Computed values

Co8Ni3 (C2/m) by r2SCAN -> shear modulus 99 GPa, Young's modulus 257 GPa
Cu2MgGeSe4 (I-42m) by r2SCAN -> formation energy -0.58 eV/atom
Hg2GeSe4 (I-4) by r²SCAN+rVV10 -> volume 26.4 Å³/atom [expt.: volume 25.87 Å³/atom (150 K, diffraction)]
TlV5Se8 (Cm) by r²SCAN+rVV10 (remark: the magnetic order is undecided) -> largest atomic moment 1.81 μB, magnetisation 0.08 T, lead of parallel spins over the best other order 0.0 meV per magnetic atom
Y3SiN2 (P6_3/mmc) by LDA -> bulk modulus 135 GPa
ErTl7(001) (P4/mmm) by r2SCAN (remark: on the second side of (001), next to Tl) -> barrier to splitting gaseous NH3 in r2SCAN 1.82 eV, barrier to splitting adsorbed NH3 in r2SCAN 1.98 eV, transition-state energy for splitting NH3 in r2SCAN 1.818 eV, energy of NH3's fragments side by side in r2SCAN 1.09 eV
ordered CdTe0.25S0.75 (R3m) by r²SCAN+rVV10 -> magnetic moment 0.00 μB/atom
orthorhombic SiS2 by r²SCAN+rVV10 -> calculated band gap 3.09 eV
Ag16PdSn7Se16S8 (P1) by r²SCAN+rVV10 -> bulk modulus 43 GPa
Pt3Si (Pnma), (021) surface by r2SCAN -> surface energy 1.64 J/m2
CrB-type YCo(010) by RPBE -> adsorption energy of H by RPBE -0.52 eV, adsorption energy of OH by RPBE -1.74 eV, adsorption energy of H less that of OH by RPBE 1.21 eV
Ta2V3Si3(310) (I4cm) by r2SCAN -> work function 4.25 eV
Hf3SnO8 (I-42m) by G0W0@r²SCAN (with r²SCAN's spin-orbit coupling added) -> calculated least direct gap by G0W0 with spin-orbit coupling 6.01 eV, calculated excess of the least direct gap over the band gap by G0W0 with spin-orbit coupling 0.12 eV
edgarbaileyite (Hg6Si2O7) by r2SCAN -> volume 17.1 Å³/atom [expt.: volume 16.74 Å³/atom (diffraction)]
ferroelectric orthorhombic ZrO2 by HSE06 -> calculated least direct gap 5.63 eV, calculated band gap with spin-orbit coupling 5.48 eV [expt.: ZrO2 (monoclinic, P21/c): smallest direct gap 5.3 eV (electron energy loss spectroscopy), band gap 5.83 eV (direct)]
Na3Ir4Ge4(321) (I-43m) by PBEsol -> surface energy 1.23 J/m2